Computed values

hafnium fluoride (HfF4) in P4_2/m was studied in DFT-r2SCAN, where its V/N equals 12 A^3/atom. In the lab, HfF4 (C2/c) shows a volume of 11.89 Å³/atom (diffraction). Within HSE06+D3, Si3H2S in P2_1/m is found to have a V/N of 18 A^3/atom.